Simulation summary

[evGW0 from r2SCAN] InSiHS (P-3m1): smallest direct gap from eigenvalue self-consistent GW0 = 1.94 eV
[evGW0 from r2SCAN] K₃PdH₃ (P4/mmm, tetragonal): smallest direct gap from eigenvalue self-consistent GW0 = 2.76 eV
[evGW0 from r2SCAN] TaO(AsO₄) (P2₁2₁2₁, orthorhombic): smallest direct gap from eigenvalue self-consistent GW0 = 6.34 eV
[evGW0 from PBE] AgBSe₂ (I4̄2d, tetragonal): smallest direct gap from eigenvalue self-consistent GW0 = 2.80 eV
[evGW0 from r2SCAN] Bi₄Ti₃O₁₂ (R3, rhombohedral): smallest direct gap from eigenvalue self-consistent GW0 = 4.54 eV
[evGW0 from r2SCAN] CaGeN2 (I-42d): smallest direct gap from eigenvalue self-consistent GW0 = 4.52 eV
[evGW0 from r2SCAN] LiGe2N3 (Cmc21): smallest direct gap from eigenvalue self-consistent GW0 = 5.02 eV [experiment: band gap 4.16 eV]
[evGW0 from PBE] Hg₂SO₄ (Pmma, orthorhombic): smallest direct gap from eigenvalue self-consistent GW0 = 4.66 eV
[evGW0 from PBE] BSeBr (Cc): smallest direct gap from eigenvalue self-consistent GW0 = 3.78 eV
[evGW0 from r2SCAN] Sr7H12Br2 (P-6): smallest direct gap from eigenvalue self-consistent GW0 = 6.47 eV
[evGW0 from PBE] ilmenite-type ZnGeO₃: smallest direct gap from eigenvalue self-consistent GW0 = 5.23 eV
[evGW0 from PBE] SrOsCdH6 (F-43m): smallest direct gap from eigenvalue self-consistent GW0 = 4.05 eV
[evGW0 from r2SCAN] α-K₂ZnBr₄: smallest direct gap from eigenvalue self-consistent GW0 = 6.78 eV
[evGW0 from PBE] CsAuSe₂ (P4/mbm, tetragonal): smallest direct gap from eigenvalue self-consistent GW0 = 2.40 eV
[evGW0 from PBE] CdSiP2 (I-42d): smallest direct gap from eigenvalue self-consistent GW0 = 2.10 eV [experiment: smallest direct gap 2.65 eV (chalcopyrite, 293 K, thermoreflectance)]
[evGW0 from r2SCAN] SrCd₂As₂ (P3̄m1, trigonal): smallest direct gap from eigenvalue self-consistent GW0 = 0.96 eV
[evGW0 from PBE] BN (P6̄m2, hexagonal): smallest direct gap from eigenvalue self-consistent GW0 = 6.64 eV [experiment: BN (hexagonal (layered), P63/mmc): smallest direct gap 6.42 eV (film, 300 K, photocurrent excitation spectroscopy)]
[evGW0 from PBE] zavaritskite (BiOF): smallest direct gap from eigenvalue self-consistent GW0 = 4.90 eV [experiment: band gap 3.4 eV]
[evGW0 from r2SCAN] scheelite-type YAsO₄: smallest direct gap from eigenvalue self-consistent GW0 = 7.39 eV
[evGW0 from PBE] SnGe2Te3 (P3m1): smallest direct gap from eigenvalue self-consistent GW0 = 0.83 eV
[evGW0 from PBE] CsGeI3 (R3m): smallest direct gap from eigenvalue self-consistent GW0 = 1.38 eV [experiment: band gap 1.6 eV]
[evGW0 from r2SCAN] La₃PSe₃ (Pm3̄m, cubic): smallest direct gap from eigenvalue self-consistent GW0 = 1.42 eV
[evGW0 from r2SCAN] TeO3 (Fd-3m): smallest direct gap from eigenvalue self-consistent GW0 = 3.59 eV
[evGW0 from PBE] Ba₂BiNbO₆ (R3̄, rhombohedral): smallest direct gap from eigenvalue self-consistent GW0 = 3.52 eV [experiment: Ba2BiNbO6 (double perovskite, R-3): smallest direct gap 3.24 eV (film, UV-vis transmission and reflection)]